First-principles data

Within PBE+U, Gd2Pd7Si3 in P6/mmm is found to have a maximum atom-resolved spin moment of 6.940 Bohr magnetons.

Within GLLB-SC, ScGa2AlO6 in Cm (at 5 GPa) is found to have a calculated electronic band gap of 5.4 eV.

KTlAl2F8 in Cmmm was studied in PBEsol, where its cell length a equals 7.178 Å, its lattice parameter b equals 7.178 Å, its c-axis length equals 6.257 Å, its theoretical density equals 4.629 g/cm^3, its mean NN distance equals 1.980 Å and its d_min(K–first shell) equals 2.873 Å.

SbAlNAs in P3m1 was studied in PET-OMat-S (machine-learned potential) (remark: without LO-TO splitting), where its maximum zone-center phonon frequency (no LO-TO splitting) equals 581 cm⁻¹.

Within r²SCAN, γ-MoC in P-6m2 is found to have a DOS near EF (about ±0.2 eV) of 0.198 states/eV per atom and an average Fermi velocity of 5.757 10⁵ m/s.

Within PBEsol, CrSe in F-43m is found to have a DOS near EF (about ±0.2 eV) of 0.659 states/eV per atom, an average Fermi velocity of 4.396 10⁵ m/s, a spin polarization P close to the Fermi level of 98.67 %, a maximum atom-resolved spin moment of 3.730 Bohr magnetons and an energy relative to the NiAs-type phase of 218.7 meV atom⁻¹. When CrSe (P63/mmc) is measured, the ordered moment is 2.9 μB (powder, for Cr, in the basal plane, neutron diffraction).

Within PBEsol, SrPbSn2O6 in I-42m is found to have a harmonic mean of the directional hole effective masses of 1.367 m₀.

Within PET-OMAD-S+D3(BJ) (machine-learned potential), Sc4Se3Te3 in P2/m is found to have an isotropic shear modulus μ (Hill approximation) of 27.81 GPa and an E_Hill of 68.64 GPa.

Within PBE, GaAlO3 in R-3 (-0.75% biaxial strain in the (0001) plane) is found to have a cell length a of 4.895 Å, a c-axis length of 13.47 Å, a theoretical density of 5.158 g/cm^3, a mean NN distance of 1.891 Å, a d_min(O–first shell) of 1.881 Å and a maximum first-shell bond length around oxygen of 2.125 Å.

InGa3Al2N6 in P3m1 was studied in LDA, where its electron band mass equals 0.21 m₀.

In3GaTe2Se2 in P3m1 (-1% biaxial strain in the (0001) plane) was studied in PBE+D3(BJ), where its calculated direct gap Eg,dir equals 0.405 eV.

Be3CdO4 in Amm2 was studied in PBE, where its ΔHf equals -2.1 eV per atom.

Zr2HfTaGe4 in Pmmm was studied in PBE, where its average volume per atom equals 19 Å³/atom.

potassium hexabromoselenate in Fm-3m (+2% uniaxial strain along [111]) was studied in MACE-MPA-0+D3(BJ) (machine-learned potential), where its average volume per atom equals 33 Å³/atom. As measured, unstrained K2SeBr6 (Fm-3m) has a volume of 30.91 Å³/atom (diffraction).

Within LDA, Ba2ZrTiO6 in P4/mmm is found to have an average volume per atom of 13 Å³/atom.

Within PET-OMat-S (machine-learned potential), Ti4CN3 in Pm-3m is found to have a bulk modulus B0 of 265 GPa.

Within PBEsol, HfZr3CN3 in R3m (+1.5% uniaxial strain along [1-100]) is found to have an average volume per atom of 12 Å³/atom.

Within PBEsol, ScZrGa2 in Pmmm (+1% biaxial strain in the (001) plane) is found to have an average volume per atom of 18 Å³/atom.

zinc-blende silver iodide was studied in GLLB-SC, where its calculated electronic band gap equals 2.5 eV. When AgI (F-43m) is measured, the band gap is 2.8 eV (zincblende).

Within PBEsol+D3, GaAl2N2P in P21 (remark: doubtful) is found to have an electron band mass of 0.23 m₀.

T2-phase sodium niobate (+2% biaxial strain in the (110) plane) was studied in HSE06@PBE, where its calculated direct gap Eg,dir equals 3.629 eV. Measurements on unstrained NaNbO3 (Pbcm) find a smallest direct gap of 4.45 eV (295 K, spectroscopic ellipsometry).

AuScSe2 in P3m1 was studied in PET-OMAD-S (machine-learned potential), where its average volume per atom equals 25 Å³/atom.

Within PBE, lead metagermanate in Cm (-2% uniaxial strain along [100]) is found to have a strain energy per atom of 0.538 meV atom⁻¹ and a σ_uniaxial (tensile > 0) of -0.557 GPa.

silver antimony sulfide in R-3m was studied in PET-MAD-S 1.6 (machine-learned potential), where its ΔHf equals -0.2 eV per atom. When AgSbS2 (phase not stated) is measured, the formation enthalpy is -103 kJ/mol (298 K, EMF).